Simulation summary

GGA-PBEsol gives Ba11SnO12 [Cm] a heat of formation of -2.51 eV atom⁻¹.
r²SCAN predicts that V on a BeTe(110) substrate has an energy per unit interface area of 1.05 J/m2.
r2SCAN+rVV10 predicts that Fm-3m SrS(100) on Immm CsS(011) has a work of separation W_sep of 0.248 J/m2, a closest atomic contact across the interface of 3.43 Å and an interface dipole of 0.743 eV.
r2SCAN+rVV10 predicts that a two-layer NiPSe3 slab has an interlayer normal stiffness of 52.5 GPa/nm, a shear stiffness K_s of 11.6 GPa/nm and a vertical gap between the layers' outermost atomic centres of 3.43 Å.
r2SCAN+rVV10 predicts that a RuO2(101)/AlAs(100) stack has a closest atomic contact across the interface of 1.74 Å and an interface dipole of -0.409 eV.
r2SCAN+rVV10 gives a TaC(100)/rhombohedral GeTe(11-20) stack (remark: this method failed a lab check: work of separation) a work of separation W_sep of 0.900 J/m2.
r2SCAN+rVV10 predicts that a BiOI(001)/NdS2(100) stack has a work of separation W_sep of 0.456 J/m2, a closest atomic contact across the interface of 3.55 Å and an interface dipole of -0.635 eV.
r2SCAN+rVV10 predicts that a SrMg(110)/SrF2(110) stack has a closest atomic contact across the interface of 2.56 Å and an interface dipole of 2.23 eV.
r²SCAN predicts that Ni3Be2ZnGe [Cmcm] has a theoretical density of 7.32 g cm⁻³, a formation energy ΔE_cp relative to the most competing phases of 66 meV atom⁻¹, a cohesive energy per atom of 4.13 eV atom⁻¹ and a density of states at the Fermi level of 0.46 per eV per atom.
r2SCAN+rVV10 with HSE06 band edges gives Fm-3m Pt(111) on Fm-3m CaO(100) (remark: this method failed a lab check: a barrier's change between two metals on one substrate) a Schottky barrier to the conduction band of 2.80 eV and a Schottky barrier to the valence band of 2.51 eV.
r2SCAN+rVV10 predicts that a ZrN(100)/MgCu2(100) stack has a work of separation W_sep of 1.89 J/m2, a closest atomic contact across the interface of 2.02 Å and a Φ(ZrN) − Φ(MgCu2) of -2.12 eV.
r²SCAN predicts that TaB [Fm-3m] has a net magnetization of 0.00 Bohr magnetons per atom.
r2SCAN with hybrid band edges predicts that the 4H-SiC/a-Ta0.6Nd0.4O2.1 interface (remark: a learned potential made the glass; 4f levels left out) has a VBO (4H-SiC − Ta0.6Nd0.4O2.1) of 2.19 eV.
r²SCAN gives In4GaN5 [P21] a calculated VBM–CBM gap of 0.28 eV. Experimentally, Ga0.2In0.8N (alloy, P63mc) has a band gap of 0.98 eV (film, 10 K, photoluminescence).
r2SCAN+rVV10 predicts that an Ag(110)/CaO(100) stack, lattice match 2 has a closest atomic contact across the interface of 2.50 Å and an interface dipole of 1.51 eV.
r2SCAN+rVV10 gives cubic cadmium oxide (CdO) [Fm-3m, #225] a heat of formation of -1.31 eV atom⁻¹. In the lab, it shows a formation enthalpy of -258 kJ/mol (298 K).
r2SCAN+rVV10 gives a film of NiAl(110) on V2C(110) a work of separation W_sep of 3.71 J/m2, a work of adhesion W_ad (at most 2γ_metal) of 3.71 J/m2 and an equilibrium interface separation d_eq of 1.66 Å.
r2SCAN+rVV10 with HSE06 band edges gives a TiSe2 contact to single-layer PtSe2 (remark: this method failed a lab check: a barrier's change between two contacts, against spectra) a Schottky barrier to the conduction band of 1.23 eV and a Schottky barrier to the valence band of 0.507 eV.
r2SCAN+rVV10 with HSE06 band edges predicts that Fm-3m Al(111) on P63/mmc Li3P(10-10), fit 3 (remark: this method failed a lab check: a barrier's change between two metals on one substrate) has a Schottky barrier to the conduction band of -0.154 eV and a Schottky barrier to the valence band of 1.44 eV.
r²SCAN predicts that the (001) surface of tetragonal NaTa2C2F [P4/nmm, #129] has a surface formation energy of 0.31 J/m2.
r2SCAN+rVV10 predicts that I41/amd TiO2(112) on I41/a SrZnF4(001) has a work of separation W_sep of 1.51 J/m2, a closest atomic contact across the interface of 1.96 Å and an interface dipole of 0.477 eV.
r2SCAN+rVV10 gives a Fe2O3(0001)/rhombohedral Al2O3(0001) stack a work of separation W_sep of 3.76 J/m2, a closest atomic contact across the interface of 1.99 Å and an interface dipole of -1.83 eV.
r²SCAN predicts that hexagonal Ho-Pt-Al compound Ho3Pt2Al4 [P-6, #174] has a mean atomic volume of 19.8 Å3/atom.
r2SCAN+rVV10 with HSE06 band edges gives the Pt(100)/Sr3Ti2O7(001) interface (remark: this method failed a lab check: a barrier's change between two metals on one substrate) a Schottky barrier to the conduction band of 0.599 eV and a Schottky barrier to the valence band of 2.85 eV.
r2SCAN+rVV10 with HSE06 band edges predicts that the Ca(111)/BAs(111)A interface, lattice match 2 (remark: this method failed a lab check: a barrier's change between two metals on one substrate) has a Schottky barrier to the conduction band of 1.21 eV and a Schottky barrier to the valence band of 0.544 eV.
r2SCAN+rVV10 gives Fm-3m KCl(110) on P21/c Ca3WO6(010) a work of separation W_sep of 0.796 J/m2, a closest atomic contact across the interface of 2.47 Å and an interface dipole of -1.94 eV.
r²SCAN predicts that orthorhombic molybdenum boride (Mo5B6) [Cmmm, #65] has a mean atomic volume of 9.8 Å3/atom.
r2SCAN+rVV10 gives a ZnTe(111)A/Sb2Te3(0001) stack, lattice match 2 a work of separation W_sep of 0.368 J/m2, a closest atomic contact across the interface of 2.95 Å and an interface dipole of 0.343 eV.
HSE06+SOC gives AlN/AlGaN (Al fraction 0.75), coherently strained to (0001)-oriented AlN (remark: this method failed a lab check: barrier for holes) a VBO (AlN − Al0.75Ga0.25N) of -0.127 eV.
r2SCAN+rVV10 with HSE06 band edges predicts that Fm-3m BaF2(111) on I4/mmm Rb2HgO2(110) has a VBO (BaF2 − Rb2HgO2) of -3.58 eV and a CBO (BaF2 − Rb2HgO2) of 1.86 eV.
r2SCAN+rVV10 with HSE06 band edges predicts that Pa-3 RuSe2(100) on P-3m1 CaMg2As2(10-11) has a VBO (RuSe2 − CaMg2As2) of -0.974 eV and a CBO (RuSe2 − CaMg2As2) of -1.59 eV.
a dielectric-dependent hybrid+SOC gives Sr0.5Ca0.5SnO3/PbTiO3, coherently strained to (001)-oriented SrTiO3 (remark: this method failed a lab check: barrier for electrons) a CBO (PbTiO3 − Sr0.5Ca0.5SnO3) of -0.680 eV.